Ge3SSeTe [P3m1], (11-20) surface, 4.0 Å film by HSE -> electron affinity 3.6 eV
Cd2ZnSe2Te [P3m1], (11-20) surface plane, t_film = 6.6 Å by r²SCAN -> electron affinity 3.8 eV
GeSiO4 [Cmmm], (010) surface plane, t_film = 9.2 Å by HSE06@PBE -> electron affinity 5.1 eV
AlGaInAs3 [Imm2], (010) surface plane, t_film = 8.2 Å by GGA-PBE -> electron affinity 3.9 eV
hexagonal zinc sulfide, (11-20) surface plane, t_film = 5.7 Å by HSE -> electron affinity 2.9 eV [lab value: ZnS (cubic, F-43m): electron affinity = 3.9 eV (298 K)]
rock-salt SrO [Fm-3m], (110) surface, 5.4 Å film by GGA-PBEsol -> electron affinity 1.8 eV [lab value: SrO (Fm-3m): electron affinity = 1 eV]
In2PAs [I-42d], (110) surface plane, t_film = 6.4 Å by optB88-vdW -> electron affinity 4.5 eV
barium disulfide (BaS2) [C2/c], (010) surface plane, t_film = 9.6 Å by HSE06@PBE -> electron affinity 2.3 eV
germanium (Ge), (110) surface plane, 8.0 Å film with H-terminated surfaces by PBE+D3(BJ) -> electron affinity 3.6 eV
CaSrF4 [R-3m], (11-20) surface plane, t_film = 4.0 Å by HSE06@PBE -> electron affinity 1.0 eV
ε-indium monoselenide [P-6m2], atomically thin sheet, 1L by PBE0@PBE -> electron affinity 3.8 eV [lab value: InSe (layered, R3m): electron affinity = 4.45 eV (few layers)]
InB2N3, V_N⁰ in a sheet, calculated in a cell of 24 atoms by PBE+D3(BJ) -> electron affinity 3.2 eV
6R-PbI2 [R-3m], sheet, 2 layers by DFT-LDA -> electron affinity 4.0 eV
Ti2LaKO6 [I-42m], (100) surface plane, t_film = 5.5 Å by DFT-LDA -> electron affinity 2.3 eV
zirconium silicate (ZrSiO4) [F-43m], (110) surface plane, t_film = 8.8 Å by GGA-PBEsol -> electron affinity 4.8 eV
Pb3CdTe4 [R-3m], (11-20) surface, 6.7 Å film by GGA-PBE -> electron affinity 4.0 eV